Simulation summary

ZrS2, As substituting for S in a sheet, under +1% of biaxial strain in its plane, 7.14% As by GGA-PBE → work function 6.2 eV
orthorhombic Ga4AlP5 (010) in Imm2, 9.7 Å film by GGA-PBE → surface energy 0.8 J/m2
orthorhombic NaSnP in Cmc21, Ge dopant on a P site, under +1% of biaxial strain in the (10-10) plane (on the ordered crystal's own axes), 1 in 8 by HSE03 (remark: doubtful) → net spin moment of the cell 0.992 μB
rock-salt ZrN in Fm-3m by GGA-PBE → density of states within about 0.2 eV of the Fermi level 0.327 states/eV per atom, mean Fermi velocity 10.33 10⁵ m/s
rhombohedral Tl3VSe3S in R3m by LDA (remark: doubtful: it includes the strain energy of another functional's geometry) → energy of mixing from Tl3VSe4 and Tl3VS4 in the I-43m structure -1.378 meV/atom
Zr2Ga in I4/mcm, (101) surface, 8.4 Å film by r²SCAN → work function 3.6 eV
Ti4Co7Ge6 in Im-3m, neutral Ge-on-Co antisite (6-fold site), 34-atom cell, from the pure elements by MACE-MPA-0 (machine-learned potential) → formation energy 3.7 eV
orthorhombic TiMo2TaS8 in Pmm2, As dopant on a S site (next to 1 Mo and 2 Ti), 1 in 32 by r2SCAN+D3(BJ) → lattice constant a 3.235 Å, lattice constant b 12.22 Å, lattice constant c 5.649 Å, mean distance from the doped site to its 3 nearest neighbours 2.676 Å, change in volume per atom 0.237 %
orthorhombic In3AsSb2 (010) in Imm2, 6.8 Å film by PBE+D4 → electron affinity 4.5 eV
α-TiCl3, nanosheet, 2 layers by PBE+D3(BJ) → cleavage energy 0.2 J/m2
ZnPTe3 in C2/m, sheet, 2 layers by HSE → electron affinity 4.2 eV
orthorhombic GeSe, nanosheet, 1 layer by GLLB-SC → calculated smallest direct gap 1.850 eV [measured: GeSe (Pnma): smallest direct gap 1.52 eV (nanostructure, 4 layers, diffuse reflectance)]
trigonal Ge3Si (11-20) in P3m1, 7.9 Å film, hydrogen-capped by HSE → electron affinity 3.0 eV
fluorite-type PtGa2 in Fm-3m by GGA-PBE → volume 18 Å³/atom [measured: volume 17.21 Å³/atom (diffraction)]
fluorite-type AuGa2 (111), 7.0 Å film by r²SCAN → work function 4.3 eV
orthorhombic Na2FeO4 in Cmcm, Mg dopant on a Na site (6-fold site), 25% Mg by LDA → net spin moment of the cell 4.999 μB, largest spin moment on one atom 1.799 μB